Simulation summary

Task: estimate the DFT-LDA result for WMoS2Se2 (P3m1).
Answer: mean atomic volume 18.1 A^3/atom

Task: estimate the GGA-PBEsol result for AlZnMn2 (P4/mmm) (+0.8% uniaxial strain along [001]).
Answer: mean atomic volume 12.8 A^3/atom

Task: estimate the DFT-LDA result for NaBa3BiO6 (R-3c) (-1% uniaxial strain along [1-100]).
Answer: mean atomic volume 16.6 A^3/atom

Task: estimate the DFT-LDA result for ordered In0.5Ga0.5AlSe3 (Cm) (-1.2% biaxial strain in the (001) plane).
Answer: mean atomic volume 25.9 A^3/atom

Q: What does PET-OMat-S+D3(BJ) (machine-learned potential) give for 1T-HfSe2 (P-3m1) (-1.5% biaxial strain in the (0001) plane)?
A: The mean atomic volume is 23.7 A^3/atom.

Q: What does SevenNet-l3i5 (machine-learned potential) give for Ni5Pt3CoFe3 (Pmm2) (-1.5% biaxial strain in the (001) plane)?
A: The mean atomic volume is 12.3 A^3/atom.

Q: What does RPBE give for SnPb4Se5 (I4/mmm)?
A: The mean atomic volume is 31.4 A^3/atom.

Task: estimate the GGA-PBE result for fcc palladium (at 5 GPa).
Answer: mean atomic volume 14.9 A^3/atom
Experiment gives Pd (Fm-3m) at ambient pressure a volume of 14.75 Å³/atom (diffraction).

Q: What does PW91 give for ordered Ba0.5Ca0.5HfO3 (I-42m) (at 3 GPa)?
A: The mean atomic volume is 13.7 A^3/atom.

Task: estimate the AM05 result for ordered BaZr0.5Ti0.5O3 (P4mm).
Answer: mean atomic volume 13.8 A^3/atom

Task: estimate the MACE-MPA-0 (machine-learned potential) result for In2AlN2As (Pm).
Answer: mean atomic volume 17.3 A^3/atom

Task: estimate the GGA-PBEsol result for ordered Hf0.5Zr0.5Si (P21/c).
Answer: mean atomic volume 17.0 A^3/atom

Q: What does SCAN give for ordered In0.5Al0.5As0.5Sb0.5 (R3m)?
A: The mean atomic volume is 28.7 A^3/atom.

Task: estimate the GGA-PBEsol result for ordered BaZr0.5Hf0.5O3 (P4/mmm).
Answer: mean atomic volume 14.5 A^3/atom

Task: estimate the GGA-PBEsol result for SnSi11 (C222) (+1.5% biaxial strain in the (001) plane).
Answer: mean atomic volume 16.3 A^3/atom

Q: What does PET-OMat-S (machine-learned potential) give for CrNbN2 (Imma)?
A: The mean atomic volume is 10.0 A^3/atom.